Simulation summary

At the PBEsol level, NbVN2 (space group Pmm2) shows a cell parameter a of 2.750 angstrom, a b lattice parameter of 2.838 angstrom, a lattice parameter c of 4.893 angstrom, a calculated density of 7.473 g cm⁻³, a ⟨d$_{NN}$⟩ of 2.113 angstrom and a min. N–1NN distance of 2.085 angstrom.
According to PBE, trigonal Ga$_2$NP (space group P3m1) has a cell parameter a of 3.552 angstrom, a lattice parameter c of 5.898 angstrom, a calculated density of 4.752 g cm⁻³ and a ⟨d$_{NN}$⟩ of 2.089 angstrom.
At the PBEsol level, monoclinic Sc$_4$Ir$_7$Co intermetallic (space group C2/m) (uniaxial [001] strain of +2.4%) shows a cell parameter a of 8.772 angstrom, a b lattice parameter of 5.143 angstrom, a lattice parameter c of 9.190 angstrom, a calculated density of 13.62 g cm⁻³, a ⟨d$_{NN}$⟩ of 2.657 angstrom and a min. Sc–1NN distance of 2.926 angstrom.
According to PBE, tetragonal strontium titanium zirconium oxide (Sr$_3$Ti$_2$ZrO$_9$) (space group P4/mmm) (pressurized to 4 GPa) has a cell parameter a of 4.004 angstrom, a lattice parameter c of 11.92 angstrom, a calculated density of 5.161 g cm⁻³, a ⟨d$_{NN}$⟩ of 2.127 angstrom, a min. Ti–1NN distance of 1.915 angstrom and a maximum first-shell Ti–neighbour separation r$_{max}$ of 2.002 angstrom.
At the PBEsol level, monoclinic indium gallium phosphide (InGaP$_2$) (space group Cm) shows a cell parameter a of 6.915 angstrom, a b lattice parameter of 12.02 angstrom, a lattice parameter c of 6.902 angstrom, a calculated density of 4.532 g cm⁻³, a ⟨d$_{NN}$⟩ of 2.400 angstrom and a cell angle beta (conventional cell) of 109.1 degrees.
At the PBEsol level, orthorhombic In$_4$N$_3$As (space group Pmm2) (pressurized to 10 GPa) shows a cell parameter a of 3.557 angstrom, a b lattice parameter of 7.361 angstrom, a lattice parameter c of 5.085 angstrom, a calculated density of 7.186 g cm⁻³, a ⟨d$_{NN}$⟩ of 2.171 angstrom and a min. In–1NN distance of 2.108 angstrom.
At the PBEsol level, orthorhombic Mn$_2$SeTe (space group C222) (uniaxial [001] strain of -1%) shows a cell parameter a of 5.821 angstrom, a b lattice parameter of 5.999 angstrom, a lattice parameter c of 5.861 angstrom, a calculated density of 5.136 g cm⁻³, a ⟨d$_{NN}$⟩ of 2.510 angstrom and a min. Te–1NN distance of 2.647 angstrom.
According to r2SCAN, MnP-type RuAs has a cell parameter a of 5.699 angstrom, a b lattice parameter of 3.374 angstrom, a lattice parameter c of 6.332 angstrom, a calculated density of 9.602 g cm⁻³, a ⟨d$_{NN}$⟩ of 2.455 angstrom and a minimum pair distance r$_{min}$ around Ru sites of 2.455 angstrom. In experiments on it, a = 5.724, b = 3.328, c = 6.323 Å (orthorhombic Pnma, metallic phase, single crystal, 293 K, Pnma setting, single-crystal X-ray diffraction, on the paper's own axes).